First-principles data

1. hexagonal HfTaAsP (space group P6₃mc): MS2 volume 17.5 Å³ per atom
2. tetragonal intermetallic TiMoRu₃Ir₃ (space group P4mm): revTPSS E_f -0.32 eV/atom
3. orthorhombic Ga₂Al₂As₃Sb (space group Fmm2): AK13 me* 0.19 m₀
4. rhombohedral KBaSrO₆I (space group R3): PBEsol C33 96.85 GPa, C44 18.50 GPa, Poisson's ratio (Voigt–Reuss–Hill average) 0.294, longitudinal acoustic velocity (polycrystalline average) 4.127 km s⁻¹, polycrystalline shear wave velocity 2.229 km s⁻¹, ΘD (elastic) 282.2 K
5. half-Heusler LaPdBi: PBEsol Poisson's ratio (Voigt–Reuss–Hill average) 0.303, longitudinal acoustic velocity (polycrystalline average) 3.707 km s⁻¹, polycrystalline shear wave velocity 1.971 km s⁻¹, ΘD (elastic) 219.3 K
6. Sc2AlHg (space group Fm-3m): LDA min. optical phonon freq. at Γ (imag. as negative) 112.0 1/cm
7. CsI (space group P63/mmc): AFQMC cohesive energy Ec 2.825 eV/atom [lab value: CsI (Pm-3m): cohesive energy = 124.7 kcal/mol]
8. tetragonal CaCo₂SiGe (space group I4mm): r²SCAN E_f -0.49 eV/atom
9. hexagonal ZrVP (zirconium vanadium phosphide) (space group P6̄2m), on the lattice of ZrMoP: HSE06 density of states N(E) averaged over approximately EF ± 0.2 eV 0.192 states/eV per atom, near-EF spin polarization -53.06 %, highest spin magnetic moment among all atomic sites 1.699 Bohr magnetons
10. orthorhombic InSnF₅ (indium tin fluoride) (space group Immm), +1.5% biaxial strain in the (001) plane: r²SCAN+SOC strain energy 2.741 meV/atom, average of the two in-plane principal stresses (tension taken as positive) 1.363 GPa
11. cubic intermetallic MgCdCu₂ (space group Fm3̄m): HISS+SOC density of states N(E) averaged over approximately EF ± 0.2 eV 0.223 states/eV per atom, average Fermi velocity 15.38 10⁵ m/s
12. tetragonal Zr₃GeO₈ (space group I4̄2m), +1% biaxial strain in the (110) plane: HSE06 calculated smallest direct gap 5.906 eV
13. tetragonal La₂MgO₂ (lanthanum magnesium oxide) (space group I4/mmm): SevenNet-l3i5 (machine-learned potential) (remark: without LO-TO splitting) top zone-centre optical mode 408 1/cm
14. monoclinic KHO (space group P2₁): LDA volume 12.0 Å³ per atom [lab value: KHO (P21/c): volume = 14.04 Å³/atom (diffraction)]
15. cubic Ni₃ZnC (nickel zinc carbide) (space group Pm3̄m), +1.6% biaxial strain in the (001) plane, other dimensions held: CHGNet 0.3.0 (machine-learned potential) (remark: without LO-TO splitting) top zone-centre optical mode 365 1/cm
16. trigonal Nb₂C (niobium carbide) (space group P3̄m1): LDA (remark: without LO-TO splitting) top zone-centre optical mode 639 1/cm
17. tetragonal K₂CdSnS₄ (potassium cadmium tin sulfide) (space group I4̄2m): r²SCAN min. optical phonon freq. at Γ (imag. as negative) 67.08 1/cm, average high-frequency dielectric constant 4.492, zero-frequency electronic refractive index (directional average) 2.119, birefringence (ne − no) 0.275
18. L12 CrNi₃: PBEsol+DMFT largest long-lived d-shell local moment in the paramagnetic state 2.752 Bohr magnetons, maximum short-time (τ = 0) d-shell moment 3.233 Bohr magnetons
19. cubic CoGe₂ (cobalt germanide) (space group Fm3̄m), on the lattice of CoSi2: LDA min. optical phonon freq. at Γ (imag. as negative) 244.0 1/cm
20. cubic intermetallic TiOsIrIn (space group F4̄3m): r²SCAN E_f -0.47 eV/atom
21. tetragonal intermetallic RuCu₄ (space group I4/mmm): r²SCAN density of states N(E) averaged over approximately EF ± 0.2 eV 0.654 states/eV per atom, unscreened plasma energy averaged over polarisation directions 6.400 eV, unscreened plasma energy in the basal plane 7.095 eV, ħω_p,c 4.710 eV, directionally averaged resistivity–mean free path product 7.267 10⁻¹⁶ Ω m², resistivity–mean free path product in the basal plane 6.008 10⁻¹⁶ Ω m²
22. trigonal AlSiO₃ (space group P3̄1m): r²SCAN E_f -2.94 eV/atom
23. triclinic Mg₂Cd₂Se₃S (space group P1): r²SCAN (remark: doubtful: two programs disagree under PBEsol) density ρ 4.434 g/cm^3, lattice constant a 4.016 Å, c 7.556 Å, mean Se–neighbor distance (4 nearest neighbors) 2.638 Å
24. trigonal Al₆PAs₅ (space group P3m1): PET-MAD-S 1.6+D3(BJ) (machine-learned potential) min. optical phonon freq. at Γ (imag. as negative) 46.24 1/cm, directionally averaged lattice thermal conductivity κL at 300 K 61.31 W/(m·K), lattice thermal conductivity perpendicular to the c axis at 300 K 71.09 W/(m·K), κL,c(300 K) 41.76 W/(m·K), mean phonon thermal conductivity κph at 300 K, excluding phonon-isotope scattering 61.31 W/(m·K)
25. monoclinic LaAuSO₂ (space group P2₁), -3.6% biaxial strain in the (001) plane: r²SCAN (remark: without LO-TO splitting) top zone-centre optical mode 581 1/cm
26. rhombohedral ScAgSe₂ (scandium silver selenide) (space group R3m), +1.5% uniaxial strain along [0001]: LDA strain energy 1.589 meV/atom, σ (uniaxial, tension positive) 1.559 GPa
27. tetragonal intermetallic Sc₄Ru₃In (space group P4/mmm): PBEsol (remark: without LO-TO splitting) top zone-centre optical mode 299 1/cm
28. orthorhombic CsRbIBr (space group Imm2): vdW-DF-cx E_f -2.08 eV/atom
29. orthorhombic InAl₃P₂SbAs (space group Amm2): PBEsol bulk modulus B0 67 GPa
30. cubic BaRaCaWO₆ (space group F4̄3m): PBEsol+D3(BJ) VRH shear modulus G 72.60 GPa, VRH-averaged elastic modulus E 183.8 GPa, C11 259.4 GPa, C12 66.77 GPa, C44 60.01 GPa
31. Hf3Au (space group Pm-3n): r²SCAN volume 20.1 Å³ per atom
32. rhombohedral NaIrS₂ (sodium iridium sulfide) (space group R3̄m): PBEsol volume 17.5 Å³ per atom